Computed values

Crystal, Symmetry, expt., Method, Average volume per atom [A^3/atom]
KAg3Mn(CN)6, "P312, no. 149", "volume 19.88 Å³/atom (293 K, diffraction)", r2SCAN, 19.1